Simulation summary

| Crystal | Symmetry | System | Functional | Remark | Result | experiment |
|---|---|---|---|---|---|---|
| gahnite (ZnAl2O4) | - | -0.8% uniaxial deformation along [001] | rigid-ion Morse (force field) | - | volume 9.3 Å³ per atom | unstrained ZnAl2O4 (Fd-3m): volume = 9.44 Å³/atom (diffraction) |
| ordered PtSn0.5Si0.5 | Pmn2_1 | - | PET-OMAD-S (machine-learned potential) | - | shear modulus (Hill average) 52.10 GPa; Young's modulus (Hill average) 141.0 GPa; Poisson's ratio (Hill average) 0.353; longitudinal speed of sound in a polycrystal 4.179 km/s; transverse speed of sound in a polycrystal 1.990 km/s; elastic Debye temperature 259.5 K | - |
| GaY2H9 | P-3m1 | - | PET-OMat-S (machine-learned potential) | without LO-TO splitting | highest zone-center phonon frequency 1816 cm⁻¹ | - |
| 10H-ZnS | P63mc | -1.5% uniaxial strain along [11-20] | Stillinger-Weber (force field) | - | energy relative to the unstrained cell 0.980 meV/atom; uniaxial stress, positive in tension -1.154 GPa | - |
| Cd3HgZn2S6 | Cm | -1.2% uniaxial deformation along [100] | DFT-r2SCAN | - | volume 23.4 Å³ per atom | - |
| HfZr2Nb2C2N3 | Imm2 | +0.8% uniaxial deformation along [100] | MACE-MPA-0 (machine-learned potential) | - | volume 11.9 Å³ per atom | - |
| TiBiFe2O6 | R3 | - | DFT-PBE | - | density of states within about 0.2 eV of the Fermi level 0.753 states/eV per atom; spin polarisation near the Fermi level 21.03 %; largest spin moment on one atom 3.353 μB | - |
| HfAg3 | P63/mmc | - | r²SCAN+SOC | - | density of states within about 0.4 eV of the Fermi level 0.852 states/eV per atom | - |
| Sr3Hf2ZrO9 | P-3m1 | - | DFT-PBEsol | - | lattice constant a 5.810 Å; lattice constant c 7.116 Å; density 6.825 g/cm³; mean distance to the nearest neighbour 2.220 Å | - |
| α-PtO2 | P-3m1 | - | PBE+D3(BJ) | without LO-TO splitting | highest zone-center phonon frequency 559 cm⁻¹ | highest zone-centre phonon = 560 cm⁻¹ (α, Eg, highest of Raman-active modes only, Raman scattering) |
| SnSi4C3Ge2 | R3m | at 4.5 GPa | DFT-PBE | - | volume 15.1 Å³ per atom | - |
| Ni3CuIn2 | P-6m2 | - | MACE-MPA-0 (machine-learned potential) | - | formation energy 0.00 eV per atom | - |
| Al3Mo2 | Fmmm | - | SevenNet-l3i5 (machine-learned potential) | - | lowest optical phonon at the zone centre (negative if imaginary) -104.6 cm⁻¹ | - |
| Cu2O | Pn-3m | -1.5% uniaxial deformation along [111] | PBE+D3 | without LO-TO splitting | highest zone-center phonon frequency 629 cm⁻¹ | unstrained Cu2O (Pn-3m): highest zone-centre phonon = 79 meV (Γ4- (Γ15-) mode) |
| AlInGa2S6 | R3 | -1.5% uniaxial deformation along [11-20] | PBE+D3 | - | mean electron effective mass 0.10 electron masses | - |
| anti-Ruddlesden–Popper Ba4As2O | I4/mmm | - | DFT (LDA) | - | calculated smallest direct gap 0.643 eV | - |
| Al2SbAs | P-4m2 | - | PET-MAD-S 1.6 (machine-learned potential) | - | shear modulus (Hill average) 33.23 GPa; Young's modulus (Hill average) 83.65 GPa; elastic constant C11 107.3 GPa; elastic constant C12 22.75 GPa; elastic constant C13 42.82 GPa; elastic constant C33 88.90 GPa | - |
| NbWMo2Ge8 | Pmmm | -1% uniaxial deformation along [100] | DFT-PBE | - | volume 15.8 Å³ per atom | - |
| Al3B5Si | Amm2 | - | DFT-PBE | - | density 2.970 g/cm³; mean distance to the nearest neighbour 1.972 Å; lattice constant a 3.532 Å; lattice constant b 3.084 Å; lattice constant c 16.74 Å; mean distance from the Si site to its 3 nearest neighbours 1.973 Å | - |
| Sr2TiRuO6 | I4/m | - | DFT-PBE | - | lattice constant a 5.573 Å; lattice constant c 7.921 Å; density 5.673 g/cm³; mean distance to the nearest neighbour 2.111 Å; shortest distance from Ti to its first shell of neighbours 1.967 Å; longest distance from Ti to its first shell of neighbours 1.969 Å | - |
| Hf4Mo2BN | P-3m1 | - | DFT-PBE | - | density 12.04 g/cm³; mean distance to the nearest neighbour 2.460 Å; lattice constant a 3.194 Å; lattice constant c 14.53 Å; mean distance from the Hf site to its 3 nearest neighbours 2.318 Å | - |
| 6H-ZnSe | P63mc | - | DFT-PBE | - | density 5.069 g/cm³; mean distance to the nearest neighbour 2.485 Å; lattice constant a 4.057 Å; lattice constant c 19.91 Å; mean distance from the Se site to its 4 nearest neighbours 2.486 Å | ZnSe (F-43m): density = 5.27 g/cm³ (Irtran 4) |
| AlGa5As6 | P31m | - | RPBE | doubtful: it includes the strain energy of another functional's geometry | formation energy -0.34 eV per atom | - |
| TaNi3Cu3Ga | Pmmm | uniaxially strained by -2.4% along [100], zero transverse strain | DFT-PBEsol | - | density of states within about 0.2 eV of the Fermi level 0.981 states/eV per atom; energy relative to the unstrained cell 7.015 meV/atom | - |
| GeS | - | 2D sheet, εyy = +2.4%, other strain components zero, y in-plane and ⊥ shortest lattice vector | DFT (LDA) | - | ionization potential 4.92 eV | - |
| In2SbBi | P2_1/m | under biaxial strain of +2.4% in the (001) plane | PET-OMAD-S (machine-learned potential) | - | energy relative to the unstrained cell 3.043 meV/atom; mean in-plane stress, positive in tension 0.639 GPa | - |
| TaNbV3Mn | R3m | under biaxial strain of -2% in the (0001) plane | DFT-PBE | - | volume 14.4 Å³ per atom | - |
| Zn2SnSiO6 | R3 | under biaxial strain of +1.2% in the (0001) plane | DFT-r2SCAN | - | strain normal to the (0001) plane -0.780 % | - |
| hexagonal LaCl3 | - | - | PBE+D3(BJ) | - | volume 26.0 Å³ per atom | - |
| MgZnSnSe4 | Ama2 | - | DFT-PBEsol | - | mean electron effective mass 0.15 electron masses | - |
| La2MnAlO6 | P4/mmm | - | SCAN | doubtful | spin polarisation near the Fermi level 65.23 % | - |
| Sb2AlP3 | P3m1 | - | PET-OMat-S (machine-learned potential) | without LO-TO splitting | highest zone-center phonon frequency 483 cm⁻¹ | - |